Computed values

| Compound | Symmetry | Case | Functional | Remark | Highest-frequency Γ mode without LO–TO splitting [cm-1] | experiment |
|---|---|---|---|---|---|---|
| hexagonal zirconium monoxide | #189 | - | HSE12 | without LO-TO splitting | 541 | - |
| InB₃As₂SbP | #6 | - | PET-MAD-S 1.6 (machine-learned potential) | without LO-TO splitting | 759 | - |
| ordered In₀.₅Ga₀.₅P₀.₂₅As₀.₇₅ | #156 | under uniaxial strain of +2.4% in the [0001] direction | r2SCAN meta-GGA | without LO-TO splitting | 318 | - |
| CoSi | Immm | - | r2SCAN meta-GGA | without LO-TO splitting | 533 | CoSi (B20 cubic, P213): highest zone-centre phonon 423.4 cm⁻¹ (single crystal, 40 K, inelastic neutron scattering) |
| La2Ge2S | R-3m | - | DFT (PBEsol) | without LO-TO splitting | 232 | - |
| Cd3SnSe2Te2 | Fmm2 | - | DFT-LDA | without LO-TO splitting | 150 | - |
| Co3Pt | Pm-3m | - | HSEsol | without LO-TO splitting | 265 | - |
| KLaS₂ (potassium lanthanum sulfide) | #166 | - | HSE06 hybrid DFT | without LO-TO splitting | 245 | - |
| In4AlN5 | Imm2 | +2.4% uniaxial strain along [010], other dimensions held | GFN1-xTB (tight binding) | without LO-TO splitting | 460 | - |
| ZrTi3N2 | Imma | - | HSE06 hybrid DFT | without LO-TO splitting | 647 | - |
| ordered Bi₂S₀.₅Se₀.₅Te₂ | #6 | - | rVV10 | without LO-TO splitting | 185 | - |
| Ir₂CuZn₃ | #65 | at the lattice parameters of Ir₂AuZn₃ | DFT (PBEsol) | without LO-TO splitting | 234 | - |
| ordered Cd₀.₈Hg₀.₂Se₀.₂Te₀.₈ | #82 | uniaxial ε_[110] = +2.4%, ε_⊥ = 0 | r2SCAN meta-GGA | without LO-TO splitting | 164 | - |
| Li₃SbS₄ (lithium thioantimonate) | #215 | - | optB88-vdW | without LO-TO splitting | 427 | - |
| Pt₃SSe₂Te₃ | #156 | - | rVV10 | without LO-TO splitting | 255 | - |
| Al₂In₂NAsSb₂ | #42 | - | MACE-MPA-0 (machine-learned potential) | doubtful: it relaxed to a cell whose proportions differ from the given one's by over 8%; without LO-TO splitting | 569 | - |